Compound & Symmetry & System & Method & Remark & Result & experimental value \\
\hline
KRbWCl6 & F-43m, cubic & - & GGA-PBEsol & - & atomic volume 25.9 A^3/atom & - \\
PdFe3 & Fm-3m & - & SevenNet-l3i5 (machine-learned potential) & - & atomic volume 12.8 A^3/atom & PdFe3 (Pm-3m): volume 13.91 Å³/atom (diffraction) \\
ZrTaSe4 & - & two-dimensional structure & r²SCAN & - & work function 4.96 eV & - \\
MgCdZn2Te4 & Cm, monoclinic & (010) slab, 11.0 Å film & GGA-PBEsol & - & electron affinity χ 3.62 eV & - \\
ScSbSe2Te & R3m, rhombohedral & - & PBE+D3(BJ) & - & heat of formation -0.92 eV atom⁻¹ & - \\
WC-type TaC & P-6m2 & (11-20) surface, 7.6 Å film & RPBE & - & work function 3.38 eV & TaC (Fm-3m): work function 3.8 eV \\
Sn3Ge3Si2 & Fmm2 & - & PET-OMat-S (machine-learned potential) & - & heat of formation 0.09 eV atom⁻¹ & - \\
CdTeMoO6 & P-421m, tetragonal & two-dimensional structure, 1 layer & LDA & - & computed minimum direct band gap 3.211 eV & bulk CdTeMoO6 (tetragonal, P-421m): band gap 3.59 eV \\
LiOH & P4/nmm & sheet, 2 layers & GGA-PBE & - & computed electronic band gap 4.23 eV & - \\
NbPt2Al3 & Pmc21, orthorhombic & platinum-site copper (CuPt) (11-fold site), 1 in 8 & GGA-PBE & - & near-Fermi-level density of states (DOS, window half-width ≈ 0.4 eV) 0.499 states/eV per atom & - \\
HfTiSe2Te2 & Pm, monoclinic & two-dimensional structure, 1 layer & LDA & doubtful & work function 5.20 eV & - \\
rhombohedral GeSe & R3m, rhombohedral & two-dimensional structure, 1 layer & LDA & doubtful & VBM depth below vacuum 6.06 eV & GeSe (orthorhombic (GeS-type, Pnma)): ionisation energy 5.47 eV (photoemission) \\
Al2AsSb & P-4m2 & neutral Al-on-As antisite, 32-atom cell & GGA-PBEsol & - & computed gap between the highest occupied and lowest unoccupied levels 0.000 eV & - \\
fcc Cu & - & (311) slab, 14.0 Å film & PET-MAD-S 1.6 (machine-learned potential) & - & E_surf 1.86 J/m² & Cu (Fm-3m): mean surface energy 1.7 J/m² (approximate, solid-vapour) \\
Ga2NAs & P3m1, trigonal & (11-20) slab, 7.1 Å film & r²SCAN & - & computed electronic band gap 0.88 eV & - \\
orthorhombic CaBr2 & - & (001) slab, 6.5 Å film & PBE+D3(BJ) & doubtful: it includes the strain energy of another functional's geometry & E_surf 0.52 J/m² & - \\
ZrGeSi & F222, orthorhombic & - & LDA & - & heat of formation -0.61 eV atom⁻¹ & - \\
AlB3P2Sb2 & Cmm2 & Se substituting for P, 1 in 8 & GGA-PBEsol & - & ΔE_sub 0.89 eV & - \\
BiSb3Se4Te2 & - & neutral vacant selenium site (VSe) (site 3 of 4) in a sheet, 20-atom cell & rev-vdW-DF2 & - & computed largest spacing between adjacent energy levels near the Fermi level 0.459 eV; computed gap between the highest occupied and lowest unoccupied levels 0.459 eV & - \\
LiBiSeTe & Pmn21 & (100) surface, 4.4 Å film & r²SCAN & - & electron affinity χ 3.57 eV & - \\
tetragonal GeO2 & - & neutral vacant germanium site (VGe), 24-atom cell, O-rich & GGA-PBE & doubtful & energy of formation 6.04 eV & - \\
Ge2SiH & - & two-dimensional structure & WC & - & electron affinity χ 3.73 eV & - \\
ullmannite-type PdSbTe & - & - & GGA-PBE & - & atomic volume 24.4 A^3/atom & volume 23.27 Å³/atom (diffraction) \\
Sn3Si & I-42d, tetragonal & - & GGA-PBEsol & - & a-axis length 7.895 Å; unit-cell edge length c 6.139 Å; crystallographic density D_x 6.670 g/cm^3; average nearest-neighbor distance ⟨d_NN⟩ 2.818 Å; separation of the closest pair of atoms 2.735 Å & - \\
Cs2PdI6 & I4/mmm & (100) surface, 13.3 Å film & r²SCAN & - & VBM depth below vacuum 6.17 eV & - \\
CdI2-type FeBr2 & - & two-dimensional structure, 1 layer & rev-vdW-DF2 & - & work function 5.41 eV & - \\
Ni2AuBi & Fm-3m, cubic & (110) slab, 6.7 Å film & GGA-PBEsol & - & computed electronic band gap 0.00 eV & - \\
InTe & R3m, rhombohedral & two-dimensional structure, 2 layers & GGA-PBE & - & computed electronic band gap 0.96 eV & InTe (P63/mmc): band gap 2.1 eV (film, 1 layer, scanning tunnelling spectroscopy) \\
half-Heusler TiNiSi & - & - & GGA-PBEsol & doubtful & static dielectric constant κ 27.5 & - \\
rock-salt BaO & Fm-3m & (110) surface, 5.9 Å film & AM05 & - & E_surf 1.13 J/m² & - \\
Ti2SiGe & C2/m, monoclinic & (100) slab, 6.5 Å film & r²SCAN & - & work function 3.61 eV & - \\
HfTa2C3 & P-3m1, trigonal & carbon-site boron (BC) (next to 3 Hf and 3 Ta), 1 in 12 & GGA-PBEsol & - & near-Fermi-level density of states (DOS, window half-width ≈ 0.4 eV) 0.274 states/eV per atom & - \\